First-principles data

When Rb2NaIrCl6 (P-3m1, #164) is calculated with PET-OMAD-S+D3(BJ) (machine-learned potential), the elastic constant C44 is 2.04 GPa, the Poisson's ratio (Hill average) is 0.297, the longitudinal speed of sound in a polycrystal is 2.361 km/s, the transverse speed of sound in a polycrystal is 1.269 km/s and the elastic Debye temperature is 143.5 K.
When MnCo3PtNi3 (Pmm2) is calculated with DFT (r2SCAN), the density of states within about 0.4 eV of the Fermi level is 0.809 states/eV per atom, the spin polarisation near the Fermi level is -60.79 % and the largest spin moment on one atom is 3.572 μB.
We ran MEAM (force field) on PtNi8 (I4/mmm, #139) and found that its bulk modulus is 195 GPa.
When ZrPdIn2 (Cmcm) is calculated with DFT (PBEsol), the density of states within about 0.2 eV of the Fermi level is 0.585 states/eV per atom, the shear modulus (Hill average) is 34.75 GPa, the Young's modulus (Hill average) is 94.98 GPa, the Poisson's ratio (Hill average) is 0.366, the longitudinal speed of sound in a polycrystal is 4.291 km/s and the transverse speed of sound in a polycrystal is 1.970 km/s.
We ran WC on Y2Nb2C3(001) surface (C2/m, #12) (10.9 Å slab) and found that its density of states within about 0.2 eV of the Fermi level is 0.497 states/eV per atom.
When B2 RuAl (Pm-3m, #221) is calculated with LDA (VWN), the density of states within about 0.4 eV of the Fermi level is 0.762 states/eV per atom.
We ran DFT (PBEsol) on a neutral F vacancy defect (Vac_{F}) in RuGaF6 (R-3, #148) (32-atom simulation cell) and found that its theoretical gap between filled and empty levels is 0.000 eV.
When Ti6Ta2Mo(11-20) surface (P-3, #147) (11.8 Å slab) is calculated with DFT (r2SCAN), the work function is 3.50 eV.
We ran DFT (PBEsol) on La2NSeF (C2/m, #12) and found that its volume is 21.4 Å³/atom.
We ran DFT (PBEsol) on Co2Ni3Cu2 (Cm, #8) and found that its mean distance from Co to its 12 nearest neighbours is 2.461 Å and its mean distance from Ni to its 12 nearest neighbours is 2.466 Å.
We ran DFT (r2SCAN) on Pd substituting for Ni (Pd_{Ni}) in SrRuNiSi2 (I-4m2, #119) (substituted fraction x = 1/5) and found that its lattice constant a is 4.044 Å, its lattice constant c is 10.77 Å, its mean distance from the doped site to its 4 nearest neighbours is 2.423 Å and its change in volume per atom is 0.779 %.
When CaCuAs(10-10) surface (P-62m, #189) (17.5 Å slab) is calculated with DFT (PBEsol) (remark: doubtful), the work function is 2.40 eV.
When In substituting for Sn (In_{Sn}) (site 1 of 2) in MgHgSn2As4 (I-4, #82) (substituted fraction x = 1/8) is calculated with DFT (r2SCAN), the theoretical gap between filled and empty levels is 0.000 eV.
We ran DFT (PBEsol) on LaYMo2O8 (I-4m2, #119) (remark: doubtful: the cell and its end members may not have kept one structure) and found that its energy of mixing from LaMoO4 and YMoO4 in the I41/amd structure is 13.53 meV/atom.
We ran r2SCAN+SOC on a neutral Pt vacancy defect (Vac_{Pt}) in Sc3PtC (Imma, #74) (relative to the pure elements, supercell of 30 atoms) (remark: doubtful: it includes the strain energy of another functional's geometry) and found that its formation energy is 3.18 eV.
We ran hybrid DFT (HSE06) on Hf8CN7 (P2/m) and found that its density of states within about 0.4 eV of the Fermi level is 0.176 states/eV per atom.
We ran MACE-MPA-0 (machine-learned potential) on Pd3Zn2Al2 (R-3m, #166) and found that its volume is 15.7 Å³/atom.
When neutral Ir on the Zn site (Ir_{Zn}) in Mg2Ir5ZnB2 (P4/mbm, #127) (relative to the pure elements, supercell of 40 atoms) is calculated with r2SCAN+SOC (remark: doubtful: it includes the strain energy of another functional's geometry), the formation energy is 1.44 eV.
We ran hybrid DFT (HSE06) on the (100) surface of RbSrCl2Br (P4/mbm) (11.4 Å film) and found that its ionization energy is 7.55 eV.
We ran vdW-DF3-opt2 on a (010)-oriented film of CdGeN2 (~14 Å thick, indexed on the ordered crystal's axes) and found that its electron affinity is 5.13 eV.
We ran DFT (PBEsol) on ordered ScSi0.5Ge0.5 (Pm, #6) and found that its density of states within about 0.4 eV of the Fermi level is 0.519 states/eV per atom and its energy of mixing from ScSi and ScGe in the Cmcm structure is 7.132 meV/atom.
When Mg2YPd4Al(11-20) surface (R-3m, #166) (4.5 Å slab) is calculated with r2SCAN+D3(BJ) (remark: doubtful: it includes the strain energy of another functional's geometry), the surface energy is 1.45 J/m2.
As measured, SrNbO3 (Pnma) has a volume of 13.07 Å³/atom (diffraction). When SrNbO3 (Pnma) is calculated with DFT (PBEsol), the volume is 12.9 Å³/atom.
We ran r2SCAN+SOC on Y4AgAl3(110) surface (P4/mmm, #123) (12.6 Å slab) (remark: doubtful: it includes the strain energy of another functional's geometry) and found that its surface energy is 1.15 J/m2.